DFT results

Al2Fe3Si3 in P-1, No. 2, Ge substituting for Si (6-fold site), 1 out of 12
functional: OFR2
remark: doubtful: it includes the strain energy of another functional's geometry
substitution energy E_sub: 0.55 eV

GaSc5Te4 (100) in I4/m, No. 87, t_film = 9.1 Å
functional: PBEsol
electronic DOS in a window of about ±0.2 eV centered on the Fermi energy: 0.683 states/eV per atom

Ca3N2 in P-3m1, (10-11) surface, 17.8 Å film
functional: r2SCAN+D3(BJ)
remark: doubtful: it includes the strain energy of another functional's geometry
specific surface energy: 0.98 J m-2

In2Y2SeS5 in Cm, No. 8
functional: AK13
electron effective mass: 0.38 m0

Rb2Bi2O5 in P1
functional: PBEsol
remark: doubtful: the cells may differ in a second way, such as a distortion that only some of them made, so their differences needn't come from the stated change
relative permittivity ε_r (electronic contribution, averaged over directions): 3.952

M'-YTaO4 in P2/c, Rh substituting for Ta, 1 in 4
functional: vdW-DF-C09
calculated max. energy gap near E_F: 1.307 eV
calculated electronic gap between occupied and empty levels: 0.000 eV
observed: YTaO4 (P2/c): optical gap 5.1 eV (at an unstated temperature, from absorption and luminescence, on a powder)

Ga2ZnAgSc4 in R-3m, No. 166, neutral Sc antisite on the Ga site, periodic cell with 32 atoms
functional: HSE06
electronic DOS in a window of about ±0.4 eV centered on the Fermi energy: 0.577 states/eV per atom

wolframite-type gallium tantalate, Ca substituting for Ga, 1 out of 4
functional: PBEsol
net spin magnetic moment per cell: 1 μ_B
largest local spin magnetic moment μ_spin: 0.124 μ_B

In4Ti5, (110)-oriented film, thickness ≈ 7 Å
functional: rev-vdW-DF2
electronic DOS in a window of about ±0.2 eV centered on the Fermi energy: 1.371 states/eV per atom

CuPdMg3 in Cmcm, No. 63, neutral Cu antisite on the Mg site (site 2 of 3), 30-atom simulation cell, with respect to the elemental phases
functional: r2SCAN
ΔE_f: 0.69 eV

CrAsSe in Pca21, No. 29
functional: MS0
largest local spin magnetic moment μ_spin: 2.977 μ_B

BaNi2Si, (100) film, about 10 Å thick, with La for the outermost Ba
functional: HISS+SOC
vacuum work function: 3.49 eV

Pd2LaSb2 in Cmme, No. 67
functional: rev-vdW-DF2
electronic DOS in a window of about ±0.4 eV centered on the Fermi energy: 0.387 states/eV per atom

BiAgSrBa in F-43m, No. 216
functional: HSE06
volume: 35.2 Å3/atom

In3MgSr (100) in I-4m2, No. 119, t_film = 4.7 Å
functional: r2SCAN
remark: doubtful
electronic DOS in a window of about ±0.2 eV centered on the Fermi energy: 0.346 states/eV per atom

Mo2Se3Te in R3m, No. 160, neutral vacancy on the Te sublattice, periodic cell with 24 atoms
functional: r2SCAN+rVV10
calculated max. energy gap near E_F: 0.328 eV
calculated electronic gap between occupied and empty levels: 0.328 eV
observed: Mo2Se3Te (alloy, P63/mmc): optical gap 1.42 eV (1 layer, photoluminescence peak)